Compound, Symmetry, Case, Theory, Remark, Result, observed
MgSnSi2O7, "C2, no. 5", -, SevenNet-l3i5 (machine-learned potential), -, formation energy -2.5 eV/atom, -
PtCo5Si3, Amm2, -, r2SCAN, -, net magnetic moment 0.6 μB/atom, -
TiNiGe, "Pnma, no. 62", -, PBE, -, largest spin moment on one atom 0.000 μB, -
W2Se3Te, -, 2D form, rSCAN, doubtful, electron affinity 3.9 eV, -
ScAlSe2Te, R3m, -, LDA, doubtful: it includes the strain energy of another functional's geometry, formation energy -1.1 eV/atom, -
HfZr2TiO8, "P2/m, no. 10", -, r2SCAN, -, lattice constant a 4.784 Å; lattice constant b 3.185 Å; lattice constant c 9.578 Å; density 6.107 g/cm³; mean distance to the nearest neighbour 2.037 Å; β of the conventional cell 90.48 °, -
HfSnSe4, -, "2D form, lattice parameters set to HfSnS4 values", LDA, doubtful, work function 5.8 eV, -
Pb2SnSSe2, Immm, +1.5% uniaxial strain along [100], PBEsol, -, "energy relative to the unstrained cell 1.083 meV/atom; uniaxial stress, positive in tension 0.852 GPa", -
La2TiCoO6, "Fm-3m, no. 225", under 16 GPa pressure, PBEsol, -, density of states within about 0.2 eV of the Fermi level 0.230 states/eV per atom; spin polarisation near the Fermi level 86.62 %; largest spin moment on one atom 0.822 μB, "La2TiCoO6 (P21/c) at ambient pressure: ordered moment 2.88 μB (for Co, 1.5 K, neutron powder diffraction)"
Zn7SeTe6, "R-3m, no. 166", lattice parameters set to Cd7SeTe6 values, PBE, -, mean distance to the nearest neighbour 2.749 Å; mean distance from the Zn site to its 6 nearest neighbours 3.083 Å, -
Ba2SrTi3O9, "Cmmm, no. 65", under 12 GPa pressure, PBE, -, calculated smallest direct gap 2.000 eV, -
Sc2InGa2N5, "Immm, no. 71", -, PET-MAD-S 1.6 (machine-learned potential), -, volume 11 Å³/atom, -
AlIn2P2As, "I-4m2, no. 119", -, PET-OMAD-S (machine-learned potential), -, lowest optical phonon at the zone centre (negative if imaginary) 53.27 cm⁻¹, -
Mg3ZnO4, "R-3m, no. 166", -, PBE, -, volume 10 Å³/atom, -
BaPdO2, "P4/mmm, no. 123", -, PBE, doubtful, volume 16 Å³/atom, -
NaCuSe, "P4/nmm, no. 129", -, HSE06, -, calculated band gap 1.3 eV, -
RuNiGe4, "R-3m, no. 166", -, SevenNet-l3i5 (machine-learned potential), -, elastic constant C44 4.89 GPa; Poisson's ratio (Hill average) 0.472; longitudinal speed of sound in a polycrystal 4.260 km/s; transverse speed of sound in a polycrystal 0.986 km/s; elastic Debye temperature 132.5 K, -
gallium(III) arsenide, -, 2D form, PET-OMat-S (machine-learned potential), without LO-TO splitting, highest zone-center phonon frequency 306 cm-1, -
Sn6MgZnO8, -, 2D form, r2SCAN, doubtful, electron affinity 2.0 eV, -
HfNi3Si2Ge2, "Pm, no. 6", under 3 GPa pressure, PBEsol, -, density of states within about 0.2 eV of the Fermi level 0.436 states/eV per atom, -
sidorenkite (Na3MnCPO7), -, "ε_[010] = +1.6%, uniaxial", MACE-MPA-0 (machine-learned potential), -, "energy relative to the unstrained cell 0.728 meV/atom; uniaxial stress, positive in tension 1.135 GPa", -
SrPbZr2O6, "I-42m, no. 121", -, vdW-DF2, -, calculated band gap 3.5 eV, -
Zr2TaTiSi4, Pm, -, revPBE, -, density of states within about 0.2 eV of the Fermi level 0.426 states/eV per atom, -
Pb3Zr2TiO9, "Pm, no. 6", -, TPSS, -, formation energy -2.5 eV/atom, -
L12 PdAu3, Pm-3m, -, PBEsol, -, bulk modulus 181 GPa, -
NbW2Mo2, "Fmm2, no. 42", under biaxial strain of +0.75% in the (001) plane, PBEsol, -, volume 16 Å³/atom, -
ScSbO4, "I-4, no. 82", -, PBE0, -, calculated smallest direct gap 6.117 eV, -
In3Li5O4, "Pm, no. 6", -, PBEsol, -, volume 14 Å³/atom, -
YScPb, I4/mmm, -2.25% biaxial strain in the (001) plane, PBE, -, strain normal to the (001) plane 1.068 %, -
MoPtS4, "P-6m2, no. 187", lattice parameters set to MoPtSe4 values, LDA (VWN), -, density of states within about 0.2 eV of the Fermi level 0.493 states/eV per atom, -
KSrTiBiO6, "F-43m, no. 216", -, PBE, -, calculated smallest direct gap 0.670 eV, -
rock-salt AgBr, Fm-3m, at 4 GPa, PBE0, -, calculated smallest direct gap 4.545 eV, "AgBr (phase not stated) at ambient pressure: smallest direct gap 4.44 eV (4.2 K, exciton peak plus binding energy, optical absorption)"